At the MACE-MPA-0 (machine-learned potential) level, CaMnSi [P4/nmm] (-0.75% uniaxial strain along [001]) (remark: doubtful: it relaxed to a cell whose proportions differ from the given one's by over 8%) shows a volume per atom of 20.7 Å^3/atom. As measured, unstrained CaMnSi (P4/nmm) has a volume of 20.82 Å³/atom (diffraction).
At the DFT (PBE) level, ordered Ga$_{0.5}$Al$_{0.5}$Sb [Cm] shows a volume per atom of 23.9 Å^3/atom.
At the PET-MAD-S 1.6+D3(BJ) (machine-learned potential) level, HgMg$_{2}$SeTe$_{2}$ [Imm2] shows a volume per atom of 31.4 Å^3/atom.
According to GFN1-xTB (tight binding), orthorhombic Mo₃ReS₈ [Pmm2, #25] (ε_[100] = +1.5%, uniaxial) (remark: doubtful: it relaxed to a cell whose proportions differ from the given one's by over 8%) has a volume per atom of 17.9 Å^3/atom.
According to PBE+D3(BJ), BiVS4 [P2/m] (+2% biaxial strain in the (100) plane) has a volume per atom of 20.7 Å^3/atom.
At the DFT (PBEsol) level, LiAsF$_{4}$ [Cmmm] (at 8 GPa) shows a volume per atom of 10.9 Å^3/atom.
According to DFT (PBE), Ba$_{2}$ZnMoO$_{6}$ [Fm-3m] (at 4 GPa) has a volume per atom of 13.4 Å^3/atom.
According to DFT (PBE), Pb$_{2}$ZrNbO$_{6}$ [P4/mmm] has a volume per atom of 14.2 Å^3/atom.
According to GFN1-xTB (tight binding), W has a volume per atom of 17.1 Å^3/atom. Experiment gives W (Im-3m) a volume of 15.85 Å³/atom (diffraction).
At the DFT-LDA level, TlScF4 [P4/mmm] (+1% uniaxial strain along [001]) shows a volume per atom of 16.7 Å^3/atom.
At the SevenNet-0 (machine-learned potential) level, NiAuCo$_{2}$In$_{2}$ [P3m1] shows a volume per atom of 15.2 Å^3/atom.
According to DFT (PBEsol), Ru has a volume per atom of 13.3 Å^3/atom. In the lab, Ru (P63/mmc) shows a volume of 13.57 Å³/atom (diffraction).
According to DFT (PBE), WPt [Pmma] (-1% biaxial strain in the (100) plane) has a volume per atom of 15.3 Å^3/atom.
According to rev-vdW-DF2, GaB5N3As3 [P3m1] (at 4.5 GPa) has a volume per atom of 10.5 Å^3/atom.
At the PBE+D3(BJ) level, GaP shows a volume per atom of 20.4 Å^3/atom. As measured, it has a volume of 20.24 Å³/atom (diffraction).
At the DFT (PBEsol) level, B3 AlP shows a volume per atom of 20.4 Å^3/atom.
According to DFT (PBE), ZrSi$_{5}$N$_{8}$ [Pm] (+1.5% biaxial strain in the (010) plane) has a volume per atom of 12.0 Å^3/atom.
According to DFT (PBE), Sb [Pm-3m] has a volume per atom of 29.9 Å^3/atom. As measured, Sb (Pm-3m) has a volume of 31.55 Å³/atom (diffraction).
According to vdW-DF-cx, ZrSiC$_{2}$ [P6$_{3}$mc] has a volume per atom of 13.4 Å^3/atom.
According to DFT (PBEsol), LaAlO3 [P3m1] has a volume per atom of 13.0 Å^3/atom. As measured, LaAlO3 (Pm-3m) has a volume of 11.08 Å³/atom (diffraction).
At the DFT (PBEsol) level, Ba$_{2}$CaWO$_{6}$ [Fm-3m] (+0.8% biaxial strain in the (001) plane) shows a volume per atom of 14.9 Å^3/atom. In experiments on unstrained Ba2CaWO6 (I4/m), the volume is 14.76 Å³/atom (diffraction).
At the MACE-MPA-0 (machine-learned potential) level, CuPt-ordered In$_{0.5}$Ga$_{0.5}$As [R3m] shows a volume per atom of 26.8 Å^3/atom.
According to PET-MAD-S 1.6 (machine-learned potential), Zr6CN5 [C2/m] (+1% biaxial strain in the (010) plane) has a volume per atom of 12.5 Å^3/atom.
At the optB88-vdW level, Re₂SeTe₃ [P2₁/m] shows a volume per atom of 25.8 Å^3/atom.